Q: What does GGA-PBEsol give for VO2 (I4/m)?
A: The largest atomic spin magnetic moment is 1.018 Bohr magnetons.

Q: What does AM05 give for ordered NaMnP0.5As0.5 (P4mm) (AFM stacking of FM (100) layers)?
A: The largest atomic spin magnetic moment is 2.977 Bohr magnetons.

Task: estimate the PBE0 result for FeAu2ScO4 (C2/m) (+0.5% (001) biaxial strain).
Answer: largest atomic spin magnetic moment 4.206 Bohr magnetons

Task: estimate the HSE result for Ga2MnSe4 (I-42m).
Answer: largest atomic spin magnetic moment 4.444 Bohr magnetons
Experimentally, Ga2MnSe4 (I-4) has an ordered moment of 4.8 μB (for Mn, neutron powder diffraction at 4.2 and 3 K).

Task: estimate the PW91 result for MnSe (P6_3/mmc).
Answer: largest atomic spin magnetic moment 3.787 Bohr magnetons

Task: estimate the WC result for MnP-type FeAs.
Answer: largest atomic spin magnetic moment 1.273 Bohr magnetons
When it is measured, the ordered moment is 0.5 μB (MnP type, for Fe, double-helical spin order).

Q: What does WC give for FeNaO2 (R-3m) (ferromagnetic order)?
A: The largest atomic spin magnetic moment is 0.926 Bohr magnetons.
Experimentally, FeNaO2 (β, Pna21) has an ordered moment of 4.2 μB (for Fe, 290 K).

Q: What does GGA-PBEsol give for Mn3SSe2 (C2/m) (+4.5% biaxial strain in the (010) plane, other dimensions held)?
A: The largest atomic spin magnetic moment is 4.177 Bohr magnetons, the strain energy per atom is 35.47 meV atom⁻¹ and the average in-plane stress (σ_xx + σ_yy)/2 (tensile > 0) is 6.681 GPa.

Q: What does PW91 give for NiAs2O6 (P-31m)?
A: The largest atomic spin magnetic moment is 1.643 Bohr magnetons.
Experimentally, it has an ordered moment of 2.11 μB (for Ni, neutron powder diffraction).

Task: estimate the r²SCAN result for SrCr2As2O8 (P1).
Answer: largest atomic spin magnetic moment 3.710 Bohr magnetons

Q: What does PBE+U give for Eu2Cu9Mn3P7 (Pm)?
A: The largest atomic spin magnetic moment is 6.680 Bohr magnetons.

Q: What does GGA-PBEsol give for cubic perovskite CoLaO3 (remark: doubtful)?
A: The largest atomic spin magnetic moment is 1.243 Bohr magnetons.

Q: What does GGA-PBEsol give for a sheet of MnPS3?
A: The largest atomic spin magnetic moment is 1.845 Bohr magnetons.

Q: What does r2SCAN+rVV10 give for MnTiCa2O6 (P4/mmm) (remark: not the ground state)?
A: The largest atomic spin magnetic moment is 2.655 Bohr magnetons.

Q: What does r²SCAN give for CoZnTe2 (P-4m2) (+3% biaxial strain in the (001) plane, other dimensions held)?
A: The largest atomic spin magnetic moment is 2.184 Bohr magnetons.

Task: estimate the PBE+U result for Cr8NaO13 (R-3).
Answer: largest atomic spin magnetic moment 2.910 Bohr magnetons

Q: What does GGA-PBE give for Ni17Ca4SrAs8 (Amm2)?
A: The largest atomic spin magnetic moment is 0.000 Bohr magnetons.

Task: estimate the LAK result for CrCuS2 (R3m).
Answer: largest atomic spin magnetic moment 3.038 Bohr magnetons
As measured, it has an ordered moment of 2.37 μB (for Cr, by neutron diffraction).

Task: estimate the r²SCAN result for Mn2Ni2O7 (Fd-3m).
Answer: largest atomic spin magnetic moment 3.980 Bohr magnetons

Q: What does HSE give for VZrHf2O8 (Cmmm) (under biaxial strain of -3.6% in the (001) plane, other dimensions fixed)?
A: The largest atomic spin magnetic moment is 0.973 Bohr magnetons.

Task: estimate the HSEsol result for TlErSeTe (R3m).
Answer: largest atomic spin magnetic moment 2.632 Bohr magnetons

Task: estimate the PBE+U result for Pd7Gd3BC (P6_3/mmc).
Answer: largest atomic spin magnetic moment 7.000 Bohr magnetons

Q: What does r²SCAN give for GaCoMgO4 (Imma)?
A: The largest atomic spin magnetic moment is 0.000 Bohr magnetons.

Task: estimate the r²SCAN result for Ni2CuO4 (Fd-3m).
Answer: largest atomic spin magnetic moment 0.980 Bohr magnetons